{"formula": "monoclinic Ge4SSe2Te", "sg": "Pm", "xc": "PBEsol", "theoretical smallest direct gap [eV]": 0.712}
{"formula": "NbSbBr", "sg": "R3m", "case": "on the lattice of NbSbCl", "xc": "PBE+D3(BJ)", "density of states within about 0.2 eV of the Fermi level [states/eV per atom]": 0.533, "mean Fermi velocity [10⁵ m/s]": 4.200}
{"formula": "monoclinic SiC3O8", "sg": "C2", "xc": "r²SCAN", "formation energy [eV/atom]": -1.41}
{"formula": "orthorhombic YNa2Te2F", "sg": "Cmmm", "xc": "GW (G0W0@PBE)", "theoretical smallest direct gap [eV]": 2.324}
{"formula": "hexagonal AlGaSc2O6", "sg": "P-6m2", "case": "under biaxial strain of -3% in the (0001) plane, other dimensions fixed", "xc": "LDA", "mean distance to the nearest neighbour [Å]": 1.888, "shortest distance from Al to its first shell of neighbours [Å]": 1.809, "longest distance from Al to its first shell of neighbours [Å]": 1.828}
{"formula": "MnCo4Ni3", "sg": "P-4m2", "case": "+1.6% biaxial strain in the (100) plane", "xc": "PBEsol", "magnetic moment [μB/atom]": 1.37}
{"formula": "hexagonal CdS", "sg": "P63mc", "xc": "SevenNet-l3i5 (machine-learned potential)", "volume [Å³/atom]": 26.2, "experiment": "CdS (F-43m): volume 24.81 Å³/atom (diffraction)"}
{"formula": "hexagonal FeHfGe", "sg": "P-62m", "case": "(10-10) biaxial strain, ε = -3%", "xc": "PBE", "density of states within about 0.2 eV of the Fermi level [states/eV per atom]": 0.559}
{"formula": "cubic Au3Co", "sg": "Pm-3m", "xc": "EAM (force field)", "remark": "not the ground state", "volume [Å³/atom]": 15.5}
{"formula": "tetragonal GaBaLiP2", "sg": "I-4m2", "case": "uniaxially strained by +1% along [001]", "xc": "PBEsol", "mean transverse strain [%]": -0.215}
{"formula": "B1 YS", "xc": "LAK", "volume [Å³/atom]": 21.8, "experiment": "volume 20.65 Å³/atom (diffraction)"}
{"formula": "matlockite-type BaFCl", "sg": "P4/nmm", "xc": "PBEsol", "static dielectric constant": 8.8}
{"formula": "Na2ZnSe2", "sg": "Ibam", "case": "on the lattice of Na2ZnS2", "xc": "PBE", "mean distance to the nearest neighbour [Å]": 2.590, "mean distance from the Se site to its 2 nearest neighbours [Å]": 2.467}
{"formula": "CrTaN2", "sg": "P4/mmm", "case": "spins ferromagnetic", "xc": "LDA", "formation energy [eV/atom]": -1.29}
{"formula": "tetragonal NbHf3O8", "sg": "P-4m2", "case": "(001) biaxial strain, ε = +2%", "xc": "PBE", "mean in-plane stress, positive in tension [GPa]": 10.52}
{"formula": "orthorhombic TiWO4", "sg": "Cmmm", "case": "uniaxially strained by -0.5% along [001]", "xc": "PBE", "density of states within about 0.2 eV of the Fermi level [states/eV per atom]": 0.627, "energy relative to the unstrained cell [meV/atom]": 0.228, "uniaxial stress, positive in tension [GPa]": -1.425}
{"formula": "orthorhombic ordered Hf0.5Zr0.5O2", "sg": "Pmmn", "case": "(001) biaxial strain, ε = +1.6%", "xc": "PBE", "longest distance from Hf to its first shell of neighbours [Å]": 2.083, "strain normal to the (001) plane [%]": -0.595}
{"formula": "layered CoLiO2", "sg": "R-3m", "case": "(11-20) biaxial strain, ε = -1%", "xc": "BLYP", "remark": "doubtful", "hole mass (harmonic mean over directions) [m_e]": 4.088}
{"formula": "ZrSiC2", "sg": "R3m", "case": "at 5 GPa", "xc": "PBEsol", "hole mass (harmonic mean over directions) [m_e]": 0.854}
{"formula": "infinite-layer CuSrO2", "sg": "P4/mmm", "xc": "MACE-MPA-0 (machine-learned potential)", "bulk modulus [GPa]": 109}
{"formula": "orthorhombic ordered Ga0.2Al0.8Sb", "sg": "Imm2", "xc": "MACE-MPA-0 (machine-learned potential)", "formation energy [eV/atom]": -0.17}
{"formula": "hcp Ni", "sg": "P63/mmc", "xc": "WC", "volume [Å³/atom]": 10.4, "experiment": "Ni (Fm-3m): volume 10.94 Å³/atom (293 K, diffraction)"}
{"formula": "cubic FeHfSe", "sg": "F-43m", "xc": "PBE", "density of states at the Fermi level [states/eV per atom]": 0.089}
{"formula": "cubic TaBiBa2O6", "sg": "Fm-3m", "xc": "PBE", "energy relative to the R-3 structure [meV/atom]": 14.19}